Volume: calculated and measured

### C6H10EuN3O11P2 (C2/c)
| source | value | notes |
|---|---|---|
| r2SCAN+rVV10 | 10.44 Å³/atom | calculated |
| measured | 10.61 Å³/atom | 103 K, diffraction |

### Th2(BO4)(PO4) (P21/c)
| source | value | notes |
|---|---|---|
| r2SCAN | 11.35 Å³/atom | calculated |
| measured | 11.22 Å³/atom | diffraction |

### RhSi (P21/c)
| source | value | notes |
|---|---|---|
| LDA | 12.76 Å³/atom | calculated |
| HSE06 | 12.95 Å³/atom | calculated |
| PBEsol | 12.97 Å³/atom | calculated |
| r2SCAN | 13.19 Å³/atom | calculated |
| AM05 | 12.83 Å³/atom | calculated |
| PBE | 13.44 Å³/atom | calculated |
| optB88-vdW | 13.66 Å³/atom | calculated |
| PBE0 | 12.93 Å³/atom | calculated |
| measured | 13.04 Å³/atom | diffraction |

### MgP4O6Cl10 (P-1)
| source | value | notes |
|---|---|---|
| r2SCAN+rVV10 | 22.22 Å³/atom | calculated |
| measured | 23.18 Å³/atom | diffraction |

### Na2PtO3 (Fddd)
| source | value | notes |
|---|---|---|
| PBE | 11.62 Å³/atom | calculated |
| PET-MAD-S 1.6 (machine-learned potential) | 11.08 Å³/atom | calculated |
| r2SCAN | 11.11 Å³/atom | calculated |
| the RPA on the volume (on PBEsol's orbitals) | 11.2 Å³/atom | calculated |
| measured | 11.17 Å³/atom | diffraction |

### K2U3O8(TeO3)2 (P-1)
| source | value | notes |
|---|---|---|
| r2SCAN | 17.08 Å³/atom | calculated |
| measured | 16.63 Å³/atom | diffraction |

### Hf5Sn3 (P63/mcm)
| source | value | notes |
|---|---|---|
| PBE | 22.11 Å³/atom | calculated |
| HSE06 | 21.72 Å³/atom | calculated |
| r2SCAN+D3 | 21.53 Å³/atom | calculated |
| HSEsol | 21.31 Å³/atom | calculated |
| LDA | 20.74 Å³/atom | calculated |
| PBE0 | 21.83 Å³/atom | calculated |
| HSE06+D3 | 20.92 Å³/atom | calculated |
| PET-OMat (a learned potential that was trained on PBE), at its own relaxed structure and not DFT's | 22.09 Å³/atom | calculated |
| measured | 22.19 Å³/atom | diffraction |
| measured | 21.79 Å³/atom | diffraction |

### C5H8N6O (P21/c)
| source | value | notes |
|---|---|---|
| r2SCAN+rVV10 | 9.66 Å³/atom | calculated |
| measured | 10.14 Å³/atom | 123 K, diffraction |

### C8H6Br4 (P-1)
| source | value | notes |
|---|---|---|
| LDA | 13.14 Å³/atom | calculated |
| r2SCAN+D3(BJ) | 14.59 Å³/atom | calculated |
| SevenNet-0+D3(BJ) (machine-learned potential) | 14.26 Å³/atom | calculated |
| rVV10 | 14.34 Å³/atom | calculated |
| PET-OMAD-S+D3(BJ) (machine-learned potential) | 13.65 Å³/atom | calculated |
| r2SCAN+D4 | 14.75 Å³/atom | calculated |
| HSE06+D3 | 15.45 Å³/atom | calculated |
| r2SCAN+rVV10 | 14.33 Å³/atom | calculated |
| measured | 14.70 Å³/atom | 100 K, diffraction |

### ErSF (P4/nmm)
| source | value | notes |
|---|---|---|
| r2SCAN | 15.61 Å³/atom | calculated |
| r2SCAN+rVV10 | 15.43 Å³/atom | calculated |
| PBE | 15.94 Å³/atom | calculated |
| measured | 15.94 Å³/atom | diffraction |

### Zr2Te4O11Br2 (P-1)
| source | value | notes |
|---|---|---|
| r2SCAN+rVV10 | 17.42 Å³/atom | calculated |
| measured | 17.41 Å³/atom | 100 K, diffraction |

### Ce2AuP3 (Pnma)
| source | value | notes |
|---|---|---|
| r2SCAN | 21.89 Å³/atom | calculated |
| measured | 21.90 Å³/atom | diffraction |